With DFT (PBEsol), we obtain for Al2PSb (R3m) a computed band gap E_g of 0.36 eV.
With HSEsol, we obtain for a 2D slab of SnMgO2 a computed band gap E_g of 3.33 eV.
Calculations on a sheet of Al2SeS (+2% biaxial strain in its plane) with optB88-vdW yield a computed band gap E_g of 2.02 eV.
With rSCAN, we obtain for Cu2GaAlO4 (P-3m1) (+1.2% biaxial strain in the (10-10) plane) a computed band gap E_g of 1.58 eV. In experiments on unstrained CuAl0.5Ga0.5O2 (alloy, R-3m), the band gap is 2.84 eV (optical absorption).
Calculations on WMoS4 (P-6m2) with optB88-vdW yield a computed band gap E_g of 0.81 eV. In experiments on WMoS4 (alloy, P63/mmc), the band gap is 1.4 eV (photoluminescence at ambient conditions).
With PBE0@PBE, we obtain for Li2PdO2 (Immm) (-0.75% uniaxial strain along [010]) a computed band gap E_g of 3.87 eV.
With r2SCAN meta-GGA, we obtain for Pb3Zr2TiO9 (Pm) (+1.6% biaxial strain in the (010) plane) a computed band gap E_g of 2.99 eV.
With HSE06@PBE, we obtain for PbCdSSe (P3m1) a computed band gap E_g of 1.56 eV.
With DFT (PBE), we obtain for 1T-HfSe2 (P-3m1) a computed band gap E_g of 0.25 eV. As measured, it has a band gap of 1.31 eV (20 K, transmittance and thermoreflectance).
With AM05, we obtain for YAuO3 (R32) a computed band gap E_g of 0.00 eV.
Calculations on diamond (C) (at 3 GPa) with GW (G0W0 from PBE) yield a computed band gap E_g of 5.41 eV. In experiments on C (diamond, Fd-3m) at ambient pressure, the band gap is 5.5 eV.
With PBE0, we obtain for 2H-CuInO2 (P63/mmc) (+2.4% shear strain between [11-20] and [0001]) a computed band gap E_g of 2.25 eV.
Calculations on Hf4NbN5 (R-3m) with SCAN yield a computed band gap E_g of 0.00 eV.
Calculations on La2Ir2Ga3Sb3 (Cm) with DFT (PBE) yield a computed band gap E_g of 0.00 eV.
With GW (G0W0 from PBE), we obtain for Mg2Zn2S3Se (P3m1) (+2.4% biaxial strain in the (10-10) plane) a computed band gap E_g of 3.14 eV.
With GLLB-SC, we obtain for HfZrO4 (Cmmm) (+1.5% biaxial strain in the (001) plane, other dimensions held) a computed band gap E_g of 6.42 eV.
Calculations on K2TaNbO6 (P4/mmm) with GW (G0W0 from PBE) yield a computed band gap E_g of 2.70 eV. When KTa0.5Nb0.5O3 (alloy) is measured, the band gap is 3.6 eV.
Calculations on ZrGeSi2O8 (P2/m) with WC yield a computed band gap E_g of 1.39 eV.
Calculations on Mo4Se3Te5 (P3m1) (+3.38% shear strain between [1-100] and [0001]) with GLLB-SC yield a computed band gap E_g of 0.21 eV.
Calculations on PtS (P4_2/mmc) with GW (G0W0 from PBE) yield a computed band gap E_g of 1.25 eV. Experimentally, it has an optical gap of 0.8 eV (298 K).
Calculations on Nb3WC2 (Cm) (-1% uniaxial strain along [001]) with SCAN yield a computed band gap E_g of 0.00 eV.
With PBE0@PBE, we obtain for CaMgF4 (P4/mmm) (+2% biaxial strain in the (100) plane) a computed band gap E_g of 8.96 eV.
Calculations on beta-GaSe with optB86b-vdW yield a computed band gap E_g of 0.76 eV. As measured, it has a band gap of 2.0 eV.
Calculations on TiSi5C6 (R3) with DFT (PBE) yield a computed band gap E_g of 1.67 eV.
Calculations on Hf4ZrCN4 (R3m) (-1% biaxial strain in the (0001) plane) with DFT (PBE) yield a computed band gap E_g of 0.00 eV.
Calculations on MgZn2O3 (P6_3mc) (at 6 GPa) with r2SCAN meta-GGA yield a computed band gap E_g of 1.96 eV. Measurements on MgZn2O3 (alloy, P63mc) find a band gap of 3.99 eV (film, optical transmission).
With DFT (PBE), we obtain for pyrophanite (TiMnO3) (remark: not the ground state) a computed band gap E_g of 1.02 eV.
Calculations on a 2D slab of Al5InTe3Se3 with GLLB-SC yield a computed band gap E_g of 3.13 eV.
With HSE06 hybrid DFT, we obtain for MoSi2 (P6_222) (on the lattice of CrSi2) a computed band gap E_g of 0.51 eV.
Calculations on PdCd (P-6m2) (on the lattice of AgCd) with PBEsol+SOC yield a computed band gap E_g of 0.00 eV.
Calculations on HfZrCrN3 (I4mm) (on the lattice of HfZrTiN3) with DFT (PBEsol) yield a computed band gap E_g of 0.00 eV.
With HSE06@PBE, we obtain for a 2D slab of Sn2SSe3 a computed band gap E_g of 1.42 eV.